Ti<sub>2</sub>CdPb (Pmmm), biaxially strained by +0.75% in the (001) plane
functional: WC
cell volume per atom: 19 Å³/atom

TiSi<sub>2</sub>C<sub>3</sub> (I-4m2), biaxially strained by +2% in the (001) plane
functional: r²SCAN
cell volume per atom: 12 Å³/atom

Sr<sub>3</sub>ZrSn<sub>2</sub>O<sub>9</sub> (Cmmm), biaxially strained by -2% in the (010) plane
functional: GGA-PBEsol
cell volume per atom: 13 Å³/atom

Ca<sub>2</sub>CuNiO<sub>6</sub> (P4/mmm)
functional: GGA-PBEsol
cell volume per atom: 10 Å³/atom

TaRu (P4/mmm), at 3 GPa
functional: SevenNet-0 (machine-learned potential)
cell volume per atom: 16 Å³/atom
experiment: TaRu (P4/mmm) at ambient pressure: volume 15.79 Å³/atom (diffraction)

TlGaPAs (P3m1), [0001] axis strained uniaxially by +1%
functional: GGA-PBEsol
cell volume per atom: 25 Å³/atom

alpha-cristobalite GeO2 (P41212), +1% uniaxial strain along [110]
functional: SevenNet-0 (machine-learned potential)
cell volume per atom: 16 Å³/atom
experiment: unstrained GeO2 (P42/mnm): volume 9.21 Å³/atom (diffraction)

hexagonal close-packed Al
functional: EAM (force field)
cell volume per atom: 17 Å³/atom
experiment: Al (Fm-3m): volume 16.41 Å³/atom (diffraction)

Y2Ni3PCl (R3m), -2% uniaxial strain along [0001]
functional: MACE-MPA-0 (machine-learned potential)
remark: doubtful: it relaxed to a cell whose proportions differ from the given one's by over 8%
cell volume per atom: 18 Å³/atom

ordered CdSe<sub>0.75</sub>Te<sub>0.25</sub> (R-3m)
functional: PET-MAD-S 1.6 (machine-learned potential)
cell volume per atom: 24 Å³/atom

SnGeSiN<sub>4</sub> (Pm), biaxially strained by +4.5% in the (100) plane
functional: PET-OMAD-S (machine-learned potential)
cell volume per atom: 14 Å³/atom

GaAlAs2 (P-4m2)
functional: GGA-PBEsol
cell volume per atom: 23 Å³/atom

RbInZr2O6 (I-42m), at 4 GPa
functional: PET-OMAD-S+D3(BJ) (machine-learned potential)
cell volume per atom: 13 Å³/atom

YMn4C4 (P42/nmc)
functional: GGA-PBE
cell volume per atom: 9 Å³/atom

TiSiC<sub>2</sub> (P6<sub>3</sub>mc)
functional: r²SCAN
cell volume per atom: 12 Å³/atom

ordered Cd<sub>0.4</sub>Zn<sub>0.6</sub>S (R3m)
functional: WC
cell volume per atom: 21 Å³/atom

B2 RuAl (Pm-3m)
functional: GGA-PBE
cell volume per atom: 14 Å³/atom
experiment: volume 13.39 Å³/atom (diffraction)

CuSnO2 (P4mm), -3% uniaxial strain along [100]
functional: LDA
cell volume per atom: 15 Å³/atom

ordered Zr<sub>0.5</sub>Ti<sub>0.5</sub>O<sub>2</sub> (I-4m2)
functional: LDA
cell volume per atom: 12 Å³/atom

tetragonal BaTiO3 (P4mm)
functional: r2SCAN+rVV10+SOC
cell volume per atom: 13 Å³/atom
experiment: volume 12.81 Å³/atom (298 K, diffraction)

ordered Mg<sub>0.5</sub>Zn<sub>0.5</sub>Se (P3m1)
functional: PBEsol+U
cell volume per atom: 24 Å³/atom

ordered Sn<sub>0.5</sub>Ge<sub>0.5</sub>O (Cm)
functional: LDA
cell volume per atom: 15 Å³/atom

AuPb<sub>4</sub> (Fd-3m)
functional: MS2
cell volume per atom: 31 Å³/atom

ordered Sn<sub>0.5</sub>Si<sub>0.5</sub>O<sub>2</sub> (I-4m2)
functional: LDA
cell volume per atom: 11 Å³/atom